Calculated properties

monoclinic Li2ZnSiO4 in Pc was studied in r2SCAN meta-GGA, where its volume equals 10.2 Å³ per atom.
NaCoGeO4 in P2/m was studied in r2SCAN meta-GGA, where its volume equals 11.0 Å³ per atom.
monoclinic Y2Mn7O10 in C2/m was studied in r²SCAN+U, where its volume equals 12.5 Å³ per atom.
Within r2SCAN meta-GGA, orthorhombic K2AuIn in Cmcm is found to have a volume of 36.7 Å³ per atom.
Within r2SCAN meta-GGA, orthorhombic K2AuSb in Cmcm is found to have a volume of 33.9 Å³ per atom.
Within r2SCAN meta-GGA, cubic VMnCoGa in F-43m is found to have a volume of 12.3 Å³ per atom.
Within r2SCAN meta-GGA, cubic Cs2NaAgF6 in Fm-3m is found to have a volume of 17.3 Å³ per atom.
Within r2SCAN meta-GGA, tetragonal ScRh2Si2 in I4/mmm is found to have a volume of 15.4 Å³ per atom.
MnScO3 in Cc was studied in r²SCAN+U+rVV10, where its volume equals 10.9 Å³ per atom.
tetragonal MnS2 in P-4m2 was studied in DFT (PBE), where its volume equals 24.1 Å³ per atom. Experimentally, MnS2 (Pa-3) has a volume of 18.76 Å³/atom (diffraction).
tetragonal RbZr2N3 in I4/mmm was studied in r2SCAN meta-GGA, where its volume equals 16.1 Å³ per atom.
Within HSE06 hybrid DFT, orthorhombic LiCrPO4 in Pnma is found to have a volume of 10.7 Å³ per atom.
Within r2SCAN meta-GGA, Mn6PdAu2 in Immm is found to have a volume of 15.4 Å³ per atom.
Within DFT (PBE), spinel NiCr2O4 in Fd-3m is found to have a volume of 10.3 Å³ per atom. When NiCr2O4 (Fd-3m) is measured, the volume is 10.24 Å³/atom (302 K, diffraction).
monoclinic Ra6Pr2Co4O15 in Cc was studied in r2SCAN meta-GGA, where its volume equals 16.7 Å³ per atom.
Within DFT (PBE), monoclinic Sn2OF5 in C2/m is found to have a volume of 15.1 Å³ per atom. In experiments on Sn2OF5 (C2/m), the volume is 14.19 Å³/atom (293 K, diffraction).